First-principles data

Crystal	Space group	System	experiment	Functional	Remark	Result
ordered Sn0.5Si1.5GeC	#6	under 15 GPa pressure	-	DFT-PBEsol	-	volume 13.9 Å³/atom
ordered Sc0.5Al0.5N	#187	shear strain of +3% between the [1-100] and [0001] directions	-	DFT (LDA)	without LO-TO splitting	maximum zone-center phonon frequency (no LO-TO splitting) 686 cm⁻¹
HfSi3C4	#156	-	-	SevenNet-0 (machine-learned potential)	-	enthalpy of formation -0.22 eV/atom
cubic perovskite lead metastannate	-	-	PbSnO3 (Fd-3m): volume = 15.39 Å³/atom (diffraction)	SevenNet-l3i5 (machine-learned potential)	-	volume 14.0 Å³/atom
Tl16Co7Sc6	#139	-	-	DFT-PBE	-	enthalpy of formation 0.14 eV/atom
NiPd2IrSi4	#6	-	-	DFT-PBEsol	-	volume 13.8 Å³/atom
scandium pyrogermanate	#15	-	-	DFT-PBE	doubtful	hole effective mass mh* harmonically averaged over directions 3.821 mₑ
ordered Ga0.75Al0.25P	#25	shear strain of +2.25% between the [100] and [010] directions	-	SevenNet-0 (machine-learned potential)	-	strain energy Es 0.710 meV per atom; σ_shear 0.487 GPa
VZrN2	#164	-	-	WC	-	net spin moment 0.25 Bohr magnetons per atom
In3P2As	#119	(100) in-plane biaxial strain of -1.6%	-	GFN1-xTB (tight binding)	-	strain energy Es 4.170 meV per atom; average in-plane stress (tensile positive) -1.551 GPa
MgPb4SSe4	I4mm	+2.4% biaxial strain in the (110) plane, other dimensions held	-	DFT-PBE	-	hole effective mass mh* harmonically averaged over directions 0.242 mₑ; strain energy Es 9.559 meV per atom; average in-plane stress (tensile positive) 2.052 GPa
magnesium oxide	#136	under uniaxial strain of +2% in the [001] direction	unstrained MgO (Fm-3m): band gap = 7.8 eV	PBE0@PBE	-	computed direct gap Eg,dir 5.762 eV
Zr3NbO8	#115	-	-	DFT-PBEsol	-	volume 10.9 Å³/atom
ordered Ge0.875Si0.125	#156	-	-	SCAN	doubtful: it includes the strain energy of another functional's geometry	enthalpy of formation 0.02 eV/atom
Pb3Mg2Se5	#139	under uniaxial strain of -0.8% in the [100] direction	-	DFT-PBE	-	c 29.44 Å; ρ 6.596 g/cm3; mean distance to the closest neighbouring atom 2.797 Å; shortest Mg–neighbor distance in the first coordination shell 2.640 Å; longest Mg bond length in the first coordination shell 3.019 Å; average Poisson strain 0.229 %
ordered Sn0.5Ge0.5Se2	#2	-	-	PBE+D3(BJ)	-	ρ 5.890 g/cm3; mean distance to the closest neighbouring atom 2.616 Å; a 7.467 Å; lattice parameter b 7.468 Å; c 12.41 Å
AlCu2Ag	#160	under 3 GPa pressure	-	DFT-PBEsol	-	density of states N(E) averaged over approximately EF ± 0.2 eV 0.267 states/eV per atom
HgPbO3	R32	-	-	DFT-r2SCAN	-	volume 14.6 Å³/atom
Ru2TiSrSi2	#99	-	-	MACE-MPA-0 (machine-learned potential)	-	enthalpy of formation -0.49 eV/atom
PbGeS2	Pmc21	-	-	optB88-vdW	-	hole effective mass mh* harmonically averaged over directions 0.654 mₑ
Nb2WCN2	#187	-	-	WC	-	density of states N(E) averaged over approximately EF ± 0.2 eV 0.271 states/eV per atom
W4Ta	#12	(001) in-plane biaxial strain of -2.4%	-	PET-OMat-S (machine-learned potential)	-	volume 16.1 Å³/atom
cadmium chloride	#166	(0001) in-plane biaxial strain of +2%	unstrained CdCl2 (R-3m): refractive index = 1.85 (at 589 nm, middle principal value)	PBE+D3(BJ)	-	lowest zone-center optical phonon frequency (negative if imaginary) 124.8 cm⁻¹; mean electronic dielectric constant ε∞ 3.455; long-wavelength index of refraction (isotropic average) 1.859
ordered ZnS0.75Te0.25	#8	-	-	DFT-PBEsol	-	conduction-band effective mass 0.15 mₑ